Simulation summary

V7WCN5 in Amm2
functional: r2SCAN
cell length a: 5.836 Å
unit cell dimension b: 5.801 Å
lattice parameter c: 8.157 Å
density: 7.486 g/cm3
mean NN distance: 2.011 Å
minimum first-shell coordination distance d_min of C: 1.878 Å

ordered In0.5Ga0.5AlO3 in Cm, uniaxial strain ∥ [100]: -1%
functional: PBE
cell length a: 12.12 Å
unit cell dimension b: 3.057 Å
lattice parameter c: 6.104 Å
density: 5.090 g/cm3
mean NN distance: 1.890 Å
minimum first-shell coordination distance d_min of Ga: 1.886 Å

HfGe2Si3N8 in Cm, +0.8% uniaxial strain along [001]
functional: PBEsol
cell length a: 9.959 Å
unit cell dimension b: 5.774 Å
lattice parameter c: 5.834 Å
density: 6.305 g/cm3
mean NN distance: 1.871 Å
minimum first-shell coordination distance d_min of Hf: 2.068 Å

costibite CoSbS, pressure: 2.5 GPa
functional: PBEsol
cell length a: 3.559 Å
unit cell dimension b: 4.758 Å
lattice parameter c: 5.724 Å
density: 7.288 g/cm3
mean NN distance: 2.302 Å
minimum first-shell coordination distance d_min of S: 2.232 Å
observed: CoSbS (Pmn21): a = 3.608, b = 4.873, c = 5.852 Å (diffraction, on the paper's own axes); CoSbS (marcasite type, Pmn21) at ambient pressure: density 6.87 g/cm³ (298 K, ordered, mineral costibite, X-ray density)